Q: What does GGA-PBEsol give for MnIr2Al3 [P4/mmm]?
A: The average volume per atom is 13.0 Å³/atom.

Q: What does r²SCAN0 give for PtSTe [F-43m]?
A: The average volume per atom is 24.6 Å³/atom.

Q: What does PET-OMat-S (machine-learned potential) give for PtNi7B4 [Cmm2]?
A: The average volume per atom is 9.3 Å³/atom.

Q: What does GGA-PBEsol give for Hf2Mn4Al3 [P-3m1] (ferromagnetic (11-20) sheets with alternating magnetization)?
A: The average volume per atom is 13.9 Å³/atom.

Q: What does HSE06+D3 give for Ga6TeSe2S3 [P3m1] (uniaxially strained by +1.5% along [1-100])?
A: The average volume per atom is 24.6 Å³/atom.

Q: What does r²SCAN give for SrTa2O6 [P-31m] (+1.2% (10-10) biaxial strain)?
A: The average volume per atom is 14.7 Å³/atom.
Measurements on unstrained SrTa2O6 (Pnma) find a volume of 13.12 Å³/atom (diffraction).

Q: What does r²SCAN give for BaRh3Sn2 [P6/mmm]?
A: The average volume per atom is 21.1 Å³/atom.

Q: What does GGA-PBEsol give for Pt5CuP [P4/mmm] (-1.5% (001) biaxial strain)?
A: The average volume per atom is 14.4 Å³/atom.